Computed values

crystal	space group	case	theory	remark	result	measured
orthorhombic CoYGeSi	Cmcm	-	DFT (r2SCAN)	-	density of states within about 0.2 eV of the Fermi level 0.436 states/eV per atom	-
AmP	Fm-3m	-	AM05	-	density of states within about 0.2 eV of the Fermi level 1.562 states/eV per atom; mean Fermi velocity 1.677 10⁵ m/s; spin polarisation near the Fermi level 98.80 %; largest spin moment on one atom 5.728 μB	-
monoclinic Cu$_{4}$Ba$_{3}$Sb$_{4}$	C2/m	-	MACE-MPA-0 (machine-learned potential)	-	volume 27.2 Å³ per atom	-
orthorhombic GeSnC	Ima2	at 9 GPa	DFT-PBEsol	-	volume 16.1 Å³ per atom	-
fcc Ar	Fm-3m	-	r2SCAN+D3(BJ)	-	mean electron effective mass 0.57 electron masses	electron mass 0.5 m_e (solid, from Wannier series of Xe impurity, impurity exciton spectra)
Sr2NiO3Br	P4/nmm	on the lattice of Sr2NiO3Cl	PBEsol+DMFT	-	theoretical band gap 0.00 eV	-
AgBSe2	C2/c	-	DFT (r2SCAN)	-	volume 19.1 Å³ per atom	-
hexagonal W$_{2}$Zr	P6$_{3}$/mmc	keeping the TiW$_{2}$ lattice	DFT (r2SCAN)	-	mean distance to the nearest neighbour 2.749 Å; mean distance from the Zr site to its 16 nearest neighbours 3.118 Å	-
cubic Ni$_{4}$PtHf	F-43m	under +1.12% shear between [001] and [110]	MS0	-	density of states within about 0.2 eV of the Fermi level 0.819 states/eV per atom	-
monoclinic Ni$_{4}$CoSi$_{10}$	C2/m	-3% uniaxial strain parallel to [001]	DFT (r2SCAN)	-	lattice constant a 12.53 Å; lattice constant b 3.821 Å; lattice constant c 8.990 Å; density 5.060 g/cm³; mean distance to the nearest neighbour 2.273 Å; shortest distance from Ni to its first shell of neighbours 2.269 Å	-
rhombohedral AgRbF$_{6}$	R-3	-	hybrid DFT (HSE06)	doubtful: two programs disagree under PBEsol	mean electron effective mass 4.26 electron masses	-
triclinic C$_{14}$H$_{30}$Cl$_{2}$N$_{4}$O$_{8}$	P1	-	rVV10	-	lattice constant a 6.678 Å; lattice constant b 8.536 Å; lattice constant c 8.640 Å; density 1.571 g/cm³; mean distance to the nearest neighbour 1.164 Å; shortest distance from Cl to its first shell of neighbours 1.466 Å	a = 6.733, b = 8.652, c = 8.876 Å (single crystal, 298 K, single-crystal XRD, on the paper's own axes)
tetragonal ZnNi$_{2}$Pd	P4/mmm	-	DFT-PBEsol	-	density 9.928 g/cm³; mean distance to the nearest neighbour 2.548 Å; lattice constant a 3.603 Å; lattice constant c 3.726 Å; mean distance from the Zn site to its 12 nearest neighbours 2.577 Å	-
triclinic Hg$_{2}$CdMgSe$_{4}$	P-1	-	DFT (r2SCAN)	-	longest distance from Hg to its first shell of neighbours 2.500 Å	-
orthorhombic Pb$_{2}$GeO$_{4}$	Pnma	keeping the Pb$_{2}$SiO$_{4}$ lattice	DFT-PBEsol	-	mean electron effective mass 0.46 electron masses	-
tetragonal CoPd$_{6}$Si$_{7}$	P4/mmm	-	hybrid DFT (HSE06)	-	density of states within about 0.4 eV of the Fermi level 0.290 states/eV per atom	-
monoclinic MnSn$_{2}$Se$_{3}$S$_{3}$	Cm	biaxially strained by +1.5% in the (001) plane	hybrid DFT (HSE06)	-	theoretical band gap 0.30 eV	-
SnZnSe2	-	sheet, +3.6% biaxial strain in its plane	DFT-PBEsol	-	energy relative to the unstrained cell 19.27 meV/atom; mean in-plane stress, positive in tension 2.480 N/m	-
YScRh2Te2	P-4m2	-	DFT (LDA)	-	volume 20.7 Å³ per atom	-
orthorhombic Fe$_{2}$AgSbTe$_{4}$	Aem2	biaxially strained by -2.4% in the (001) plane	SevenNet-0 (machine-learned potential)	-	volume 31.1 Å³ per atom	-
Sn3GeO4	P2/c	-	hybrid DFT (HSE06)	-	theoretical band gap 0.00 eV	-
tetragonal Zn$_{2}$GePbAs$_{4}$	I-42m	-	BLYP	-	density of states within about 0.2 eV of the Fermi level 0.088 states/eV per atom	-
orthorhombic TiSiO$_{4}$	Pmmm	biaxially strained by -1% in the (001) plane	hybrid DFT (HSE06)	-	theoretical smallest direct gap 2.913 eV	-
TaCo4Au	F-43m	spins ferromagnetic	HSEsol	-	theoretical band gap 0.00 eV	-
monoclinic WYAs$_{3}$	P2$_{1}$/m	biaxially strained by -0.5% in the (001) plane	MVS	-	onset of strong absorption (10 per μm) 0.696 eV; reflectance at 589 nm 39.47 %; refractive index at 589 nm 2.684; extinction coefficient at 589 nm 2.041; refractive index at 193 nm 1.627; extinction coefficient at 193 nm 1.633	-
monoclinic Y$_{4}$AsSb$_{2}$Se	P2/m	-	DFT (LDA)	-	volume 25.2 Å³ per atom	-
rhombohedral LaKSSe	R3m	-	PBEsol+SOC	-	mean electron effective mass 0.64 electron masses	-
trigonal W$_{2}$CaO$_{6}$	P-31m	-	WC	doubtful: it includes the strain energy of another functional's geometry	formation energy -2.30 eV per atom	-
cubic CSe$_{2}$	Pa-3	-	DD-r2SCANH	-	theoretical band gap 4.15 eV	-
cubic ZnIrFeTi	F-43m	↑↑↓↓	hybrid DFT (HSE06)	-	density of states within about 0.4 eV of the Fermi level 0.302 states/eV per atom; largest spin moment on one atom 3.108 μB	-
zinc-blende CdS	F-43m	+3% uniaxial strain along [110]	mTASK	-	mean electron effective mass 0.22 electron masses	unstrained CdS (phase not stated): electron mass 0.21 m_e (averaged effective mass)
tetragonal Ta$_{2}$SrK$_{2}$O$_{7}$	I4/mmm	-2% uniaxial strain parallel to [110]	PET-MAD-S 1.6 (machine-learned potential)	-	volume 14.3 Å³ per atom	unstrained Ta2SrK2O7 (I4/mmm): volume 14.42 Å³/atom (diffraction)